CoIr2Ru2 [R3m] was studied in MACE-MPA-0 (machine-learned potential), where its average volume per atom equals 14 Å^3/atom. Within r²SCAN, CrB-type NbB [Cmcm] (+1% uniaxial strain along [100]) is found to have an average volume per atom of 11 Å^3/atom. In the lab, unstrained NbB (Cmcm) shows a volume of 11.39 Å³/atom (diffraction). Al8Cu4Zr [I4/mmm] was studied in GGA-PBEsol, where its average volume per atom equals 14 Å^3/atom. ZnTe [P63/mmc] was studied in PBEsol+D3, where its average volume per atom equals 22 Å^3/atom. Experiment gives ZnTe (F-43m) a volume of 28.08 Å³/atom (diffraction). RbPbIBr2 [Cmc21] was studied in r²SCAN, where its average volume per atom equals 39 Å^3/atom. SO3 (sulfur trioxide) [P-42_1c] was studied in r2SCAN+D3(BJ), where its average volume per atom equals 13 Å^3/atom. In the lab, SO3 (Pna21) shows a volume of 14.34 Å³/atom (diffraction). Within PET-OMat-S+D3(BJ) (machine-learned potential), GaAlS2Se [Cmc2_1] is found to have an average volume per atom of 20 Å^3/atom. NbTaB3 [Amm2] (ε_[010] = +0.5%, uniaxial) was studied in GGA-PBEsol, where its average volume per atom equals 10 Å^3/atom. Within MACE-MPA-0 (machine-learned potential), Ru2Ge3 [R-3c] is found to have an average volume per atom of 17 Å^3/atom. In the lab, Ru2Ge3 (Pbcn) shows a volume of 14.68 Å³/atom (diffraction). CaMnO2 [P4/mmm] was studied in r²SCAN (remark: not the ground state), where its average volume per atom equals 12 Å^3/atom. Ni4PtFe [Cmmm] (+1.5% equibiaxial strain in (100)) was studied in EAM (force field), where its average volume per atom equals 11 Å^3/atom. AlPt2Pd2 [I4/mmm] was studied in MACE-MPA-0 (machine-learned potential), where its average volume per atom equals 15 Å^3/atom. CuLi2SbS4 [Pc] (-2% equibiaxial strain in (001)) was studied in r²SCAN, where its average volume per atom equals 21 Å^3/atom. Within r²SCAN, Sn4GaMg3 [Pmmm] is found to have an average volume per atom of 23 Å^3/atom. BaZnIn [C2/m] was studied in PET-OMAD-S (machine-learned potential), where its average volume per atom equals 28 Å^3/atom. Within GGA-PBEsol, GaIn5P4Sb2 [Cm] (+1.6% equibiaxial strain in (001)) is found to have an average volume per atom of 28 Å^3/atom. WZr4Ge3 [I4/mcm] was studied in HSE, where its average volume per atom equals 18 Å^3/atom. Ga2Ni2Y [Fddd] was studied in BEEF-vdW, where its average volume per atom equals 17 Å^3/atom. TaNbW2 [Pmmm] was studied in r²SCAN, where its average volume per atom equals 17 Å^3/atom. Within r2SCAN+D3(BJ), C12H8N2Te4 [P-1] (+1% equibiaxial strain in (001)) is found to have an average volume per atom of 13 Å^3/atom. PbPd2 [P6_3/mmc] (+2% equibiaxial strain in (0001)) was studied in r²SCAN, where its average volume per atom equals 18 Å^3/atom. GaPdRhMn [F-43m] was studied in GGA-PBEsol, where its average volume per atom equals 14 Å^3/atom. Pd2Co5Fe3 [P3m1] was studied in EAM (force field), where its average volume per atom equals 12 Å^3/atom. Within r2SCAN+D3(BJ), Bi2Te3 (bismuth telluride) [C2] is found to have an average volume per atom of 36 Å^3/atom. In the lab, Bi2Te3 (R-3m) shows a volume of 33.87 Å³/atom (diffraction). Within GGA-PBEsol, Pd4Cu3Sn [I4/mmm] is found to have an average volume per atom of 14 Å^3/atom. Within GGA-PBEsol, NaCl-type neptunium monophosphide is found to have an average volume per atom of 21 Å^3/atom. C3BrN [P2_1/m] (P = 4 GPa) was studied in r2SCAN+D3(BJ), where its average volume per atom equals 15 Å^3/atom. Bi2NiRuZr2 [I-42d] was studied in optB88-vdW, where its average volume per atom equals 22 Å^3/atom. Within HSE, KLiTlP [R3m] is found to have an average volume per atom of 27 Å^3/atom. W2MoS2Se2Te2 [P3m1] was studied in r2SCAN+D3(BJ), where its average volume per atom equals 22 Å^3/atom. Al5InPSb5 [P3m1] was studied in PET-OMat-S (machine-learned potential), where its average volume per atom equals 30 Å^3/atom. Within GGA-PBEsol, Ba2TlPCl2 [P-6m2] (+3% biaxial strain in the (0001) plane) is found to have an average volume per atom of 35 Å^3/atom.